When TaNbN₂ (tantalum niobium nitride) (P-6m2, no. 187) (+3.6% uniaxial strain along [1-100], other dimensions held) is calculated with WC, the energy relative to the unstrained cell is 26.07 meV/atom and the uniaxial stress, positive in tension is 20.87 GPa. We ran r²SCAN on L12 Pt₃Mn and found that its net magnetic moment is 1.16 μB/atom. As measured, it has a saturation moment per atom of 1.01 μB. We ran GGA-PBEsol on YGa₂N₃ (yttrium gallium nitride) (Cm, no. 8) and found that its density is 5.597 g/cm³, its mean distance to the nearest neighbour is 1.988 Å, its lattice constant a is 12.23 Å, its lattice constant b is 3.389 Å, its lattice constant c is 7.990 Å and its β of the conventional cell is 104.4 °. When natrite (soda ash) (+3.6% biaxial strain in the (100) plane, other dimensions held) is calculated with r²SCAN (remark: doubtful), the hole mass (harmonic mean over directions) is 3.186 m_e. We ran GGA-PBE on Tm₃NiSi₃ (thulium nickel silicide) (C2/m, no. 12) and found that its lattice constant a is 10.21 Å, its lattice constant b is 4.144 Å, its lattice constant c is 13.36 Å and its β of the conventional cell is 110.5 °. We ran PBE+U on Gd₆Ni₁₃Cd₄ intermetallic (Im-3m, no. 229) and found that its lattice constant a is 9.237 Å. We ran DFT-LDA on SnHfSi₂O₈ (Pm, no. 6) (Pm order with 44% unlike pairs) (remark: doubtful: it includes the strain energy of another functional's geometry) and found that its energy relative to the Pm order with 22% unlike pairs is 0.013 meV/atom. We ran DFT-LDA on PdPt intermetallic (R-3m, no. 166) and found that its density of states within about 0.2 eV of the Fermi level is 1.786 states/eV per atom and its mean Fermi velocity is 3.595 10⁵ m/s. When BiScO₃ (bismuth scandate) (P4mm, no. 99) (at 4 GPa) is calculated with MACE-MPA-0 (machine-learned potential) (remark: without LO-TO splitting), the highest zone-center phonon frequency is 600 cm-1. We ran PBE+rVV10L on IrNi₃Si₄ (iridium nickel silicide) (Pmc2₁, no. 26) (remark: doubtful: it includes the strain energy of another functional's geometry) and found that its formation energy is -0.57 eV/atom. When V (vanadium) (Im-3m, no. 229) (at 6 GPa) is calculated with RPBE, the volume is 13.5 Å³/atom. Measurements on V (Im-3m) at ambient pressure find a volume of 13.89 Å³/atom (diffraction). We ran PBE+D3(BJ) on Cs2Se (P21/c) and found that its energy relative to the P63/mmc structure is -40.09 meV/atom.